{"formula": "hexagonal titanium diboride", "xc": "rev-vdW-DF2", "C33 [GPa]": 457.3, "C44 [GPa]": 261.6, "isotropic Poisson ratio (VRH)": 0.121, "speed of sound (longitudinal, polycrystalline) [km/s]": 11.53, "vt (polycrystal) [km/s]": 7.569, "Debye temperature from elastic wave velocities [K]": 1209, "observed": "C33 = 439.3 GPa (single crystal), C44 = 250 GPa (hexagonal, single crystal, 298 K), Poisson's ratio = 0.11 (polycrystal), longitudinal speed of sound = 10.93 km/s (ceramic of density 4.452 g/cm3), transverse speed of sound = 7.31 km/s (typical polycrystalline ceramic, density 4.48 g/cm3), Debye temperature = 807 K (calorimetric, low temperature, acoustic modes only convention, low-temperature heat capacity)"}
{"formula": "Cd₉EuNi₂", "sg": "#191", "xc": "PBE+U", "total magnetic moment per atom [μ_B/atom]": 0.6}
{"formula": "K₄NiPt", "sg": "#166", "case": "ε_[11̄00] = +1%, uniaxial", "xc": "DFT (PBEsol)", "strain energy [meV per atom]": 0.126, "stress along the uniaxial loading direction (positive for tension) [GPa]": 0.137}
{"formula": "AsCr₄LiO₈", "sg": "#119", "case": "+1% biaxial strain parallel to (001)", "xc": "revPBE", "total magnetic moment per atom [μ_B/atom]": 0.0}